Comparing methods with experiment: volume

Zr7Ni10 (Cmce): calculated: r2SCAN meta-GGA 15.09 Å³/atom | experiment: 15.42 Å³/atom (293 K, diffraction)
ZrPdAs (Pmmn): calculated: r2SCAN meta-GGA 17.23 Å³/atom | experiment: 16.72 Å³/atom (diffraction)
K2Be(C2O4)2 (Pnma): calculated: r2SCAN meta-GGA 13.11 Å³/atom | experiment: 13.14 Å³/atom (diffraction)
Cu2FeGeS4 (I-42m): calculated: DFT (PBEsol) 17.78 Å³/atom; r2SCAN+U 18.67 Å³/atom; SevenNet-0 (machine-learned potential) 18.75 Å³/atom; r2SCAN meta-GGA 18.41 Å³/atom; DFT (PBE) 18.75 Å³/atom; PET-OMat-S (machine-learned potential) 18.69 Å³/atom | experiment: 18.63 Å³/atom (diffraction)
KCuSe (P63/mmc): calculated: HSE06 hybrid DFT 24.65 Å³/atom; HSE06+D3 22.65 Å³/atom; DFT-LDA 22.16 Å³/atom; r2SCAN meta-GGA 24.08 Å³/atom; vdW-DF3-opt2 23.86 Å³/atom; DFT (PBEsol) 23.55 Å³/atom; DFT (PBE) 25.05 Å³/atom; optB86b-vdW 23.98 Å³/atom | experiment: 24.06 Å³/atom (diffraction)
monoclinic Fe3Se4: calculated: r2SCAN+rVV10 18.88 Å³/atom; MACE-MPA-0 (machine-learned potential) 16.36 Å³/atom; DFT (PBE) 16.36 Å³/atom | experiment: 17.70 Å³/atom (diffraction)
weberite-type La3NbO7 (Pnma): calculated: MACE-MPA-0 (machine-learned potential) 15.46 Å³/atom; MACE-MPA-0+D3(BJ) (machine-learned potential) 15.07 Å³/atom; r2SCAN meta-GGA 15.14 Å³/atom; PET-OMat-S (machine-learned potential) 15.49 Å³/atom; HSEsol 14.7 Å³/atom; DFT (PBEsol) 14.79 Å³/atom; r2SCAN+D3(BJ)-ATM 15.01 Å³/atom; HSE06 hybrid DFT 15.12 Å³/atom | experiment: 14.94 Å³/atom (diffraction)
C16H12 (P21/c): calculated: r2SCAN+rVV10 9.32 Å³/atom | experiment: 10.05 Å³/atom (293 K, diffraction)